First-principles data

- monoclinic Zn2Sr3Sb4 (space group C2/m, #12): DFT-r2SCAN volume 30.2 Å³ per atom
- monoclinic V5O12 (space group P21/c, #14): r2SCAN+U volume 14.7 Å³ per atom
- orthorhombic InZnAsTe (space group Pmn21, #31): DFT-r2SCAN volume 28.5 Å³ per atom
- tetragonal InZn3La (space group I4mm, #107): r2SCAN+rVV10 volume 20.9 Å³ per atom
- tetragonal BiAlCa (space group I4/mmm, #139): r2SCAN+rVV10 volume 26.5 Å³ per atom
- hexagonal BeNaSb (space group P63/mmc, #194): DFT-r2SCAN volume 23.1 Å³ per atom; vs measured: volume = 23.10 Å³/atom (diffraction)
- hexagonal SnPd2Te (space group P-6m2, #187): r2SCAN+rVV10 volume 20.6 Å³ per atom
- monoclinic VPb2Ca5Br16 (space group Cm, #8): HSEsol volume 33.9 Å³ per atom
- orthorhombic AlPt4Fe3 (space group Pmmm, #47): DFT-r2SCAN volume 14.0 Å³ per atom
- tetragonal NiMgK2F6 (space group P4/mmm, #123): r2SCAN+U volume 12.8 Å³ per atom
- orthorhombic GaMg2CuS4 (space group Pmn21, #31): r2SCAN+rVV10 volume 20.4 Å³ per atom
- tetragonal MnSi2 (space group I4/mmm, #139): DFT-r2SCAN volume 11.6 Å³ per atom
- triclinic W5CrY36O72 (space group P-1, #2): DFT-r2SCAN volume 13.4 Å³ per atom
- orthorhombic Pd2S3 (space group Pmmn, #59): r2SCAN+rVV10 volume 21.2 Å³ per atom
- monoclinic GdNaBr4 (space group P2/c, #13): r2SCAN+rVV10 volume 31.9 Å³ per atom
- Mn3Ga9Ge (space group P63/mmc): DFT-r2SCAN volume 15.7 Å³ per atom
- Hf2Se (space group P63/mmc): DFT-r2SCAN volume 20.9 Å³ per atom
- tetragonal Zn7CdAg16Si8Se32 (space group I-4, #82): r2SCANh volume 24.3 Å³ per atom
- monoclinic InSb2Se3 (space group C2/m, #12): r2SCAN+rVV10 volume 31.6 Å³ per atom
- cubic Hg2Ti4N (space group Fd-3m, #227), treated as non-magnetic: r2SCAN+rVV10 volume 15.4 Å³ per atom
- tetragonal ZrS (space group P4/nmm, #129): DFT-r2SCAN volume 18.0 Å³ per atom; vs measured: volume = 19.88 Å³/atom (diffraction)
- orthorhombic Pd2KSb (space group Pnma, #62): DFT-r2SCAN volume 23.1 Å³ per atom
- tetragonal Nb3Se2 (space group I4/mmm, #139): optB86b-vdW volume 19.5 Å³ per atom
- orthorhombic Al7Au4Y3 (space group Immm, #71): DFT-r2SCAN volume 19.3 Å³ per atom